Calculations on ZnCdSSe (space group P3m1) with WC yield a computed band gap of 0.57 eV. When Cd0.5Zn0.5S0.5Se0.5 (wurtzite, P63mc) is measured, the band gap is 2.45 eV (film, 300 K, optical transmission).
With BLYP, we obtain for the calcium cadmium zinc sulfide CaCdZnS3 (space group P3m1) (biaxially strained by -2% in the (0001) plane) a computed band gap of 1.47 eV.
With r²SCAN, we obtain for ordered Mg0.25Zn0.75O (space group P3m1) ((0001) plane strained biaxially by +2%, remaining dimensions unchanged) a computed band gap of 1.61 eV. In experiments on Mg0.25Zn0.75O (alloy, wurtzite, P63mc), the band gap is 3.8 eV (film, 300 K, optical absorption).
With HSE06@PBE, we obtain for a 2D form of cadmium bromide CdBr2 a computed band gap of 4.40 eV.
Calculations on Sr2TiSnO6 (space group P4/mmm) (P4/mmm order with 33% unlike pairs) with LDA yield a computed band gap of 1.88 eV.
With WC, we obtain for a 2D form of ordered GeS0.5Se0.5 (+1% in-plane biaxial strain) a computed band gap of 1.14 eV.
With r²SCAN+rVV10, we obtain for VInP2Br2 (space group P-6m2) a computed band gap of 0.00 eV.
Calculations on Ti3VO8 (space group P-4m2) (at 5 GPa) with RPBE yield a computed band gap of 0.00 eV.
Calculations on Li2Si2O5 (space group Ccc2) with GLLB-SC yield a computed band gap of 9.24 eV.
Calculations on InAl2Sb3 (space group P3m1) with RPBE yield a computed band gap of 0.40 eV.
Calculations on the zinc cadmium lead oxide ZnCdPb2O4 (space group P4mm) with LDA yield a computed band gap of 1.00 eV.
With rev-vdW-DF2, we obtain for ordered GaTe0.25Se0.75 (space group P3m1) (+1.5% [11-20] uniaxial strain) (remark: doubtful: the gap is so narrow that the bands may be crossed or inverted) a computed band gap of 0.09 eV.